Computed values

| compound | symmetry | case | experiment | functional | remark | formation enthalpy [eV/atom] |
|---|---|---|---|---|---|---|
| Co₂IrCu₃Al₃ | No. 42 | - | - | r²SCAN | - | -0.26 |
| RuRh | No. 164 | - | - | GGA-PBEsol | - | -0.01 |
| SrAg₂GaSi | No. 107 | - | - | PET-OMat-S (machine-learned potential) | - | -0.30 |
| Y₂VAsO₈ | No. 119 | - | - | mBEEF | - | -3.02 |
| YSc₂Pd₃ | No. 123 | - | - | GGA-PBEsol | - | -0.88 |
| NaAgGaBO4 | I-4 | - | - | r²SCAN | - | -1.87 |
| Ba₆CaMg | No. 139 | - | - | MACE-MPA-0 (machine-learned potential) | - | 0.03 |
| Zr₃Ti₃GaSb₂ | No. 189 | - | - | rSCAN | doubtful: the cell isn't fully relaxed | -0.73 |
| ordered SrZnIn₀.₅Ga₂.₅ | No. 5 | - | - | r²SCAN+SOC | - | -0.44 |
| BaCaGa | No. 129 | - | - | r²SCAN | - | -0.33 |
| Ti₃AuAl₂ | No. 123 | - | - | HSE | doubtful: it includes the strain energy of another functional's geometry | -0.41 |
| RhNiPt₃ | No. 8 | - | - | GGA-PBEsol | - | -0.03 |
| BaGa | No. 139 | - | - | SevenNet-0 (machine-learned potential) | - | -0.42 |
| Mo2Ni | I4/mcm | - | - | MACE-MPA-0 (machine-learned potential) | - | 0.06 |
| WMo2SSe5 | Cm | - | - | rev-vdW-DF2 | - | -0.70 |
| ScGeSe₃ | No. 36 | - | - | vdW-DF2 | - | -0.94 |
| ordered Ta₀.₁₂₅Nb₀.₈₇₅P | No. 35 | - | - | r²SCAN+SOC | - | -1.10 |
| InGaSe₃ | No. 36 | two-dimensional structure, 1 monolayer | - | rVV10 | - | -0.45 |
| Ba₃Y₄O₉ | No. 146 | - | - | SevenNet-l3i5 (machine-learned potential) | - | -3.16 |
| ScSiTe₃ | No. 162 | two-dimensional structure, 1 monolayer | - | LDA | doubtful: it includes the strain energy of another functional's geometry | -0.61 |
| Bi2O2Se | C2/c | - | Bi2O2Se (I4/mmm): formation enthalpy -438 kJ/mol (give or take 0.035, at 298 K, from decomposition pressures) | r²SCAN+D4 | - | -0.98 |
| RbBiF6 | R-3 | - | - | HSE | doubtful: it includes the strain energy of another functional's geometry | -2.25 |
| Y₃PtIn₃Sn₂ | No. 189 | - | - | HSE | doubtful: it includes the strain energy of another functional's geometry | -0.82 |
| ordered Rh₄Ni₃Sn₀.₅Ge₀.₅ | No. 65 | - | - | MACE-MPA-0 (machine-learned potential) | - | -0.10 |
| Na6MgSn2 | C2/m | - | - | SOGGA | doubtful: it includes the strain energy of another functional's geometry | -0.12 |
| ordered W₀.₂Mo₀.₈Se₂ | No. 8 | - | - | r²SCAN+D3(BJ) | - | -0.72 |
| ordered Y₂Ni₄Al₀.₅Ga₀.₅Ge₃ | No. 121 | - | - | N12 | doubtful: it includes the strain energy of another functional's geometry | -0.82 |
| CaSb₂F₁₂ | No. 2 | two-dimensional structure, 1 monolayer | - | r²SCAN+rVV10 | - | -2.85 |
| Sr8Bi3SbO2 | Amm2 | - | - | MS-PBEl | doubtful: it includes the strain energy of another functional's geometry | -1.50 |
| ordered Hf₀.₂₅Zr₀.₇₅SeTe | No. 8 | - | - | r²SCAN+SOC | doubtful: it includes the strain energy of another functional's geometry | -1.30 |
| Mo4Cr | I4/m | - | - | PET-OMat-S (machine-learned potential) | - | 0.05 |
| Al3In3P2As3Sb | Pmm2 | - | - | GGA-PBEsol | - | -0.27 |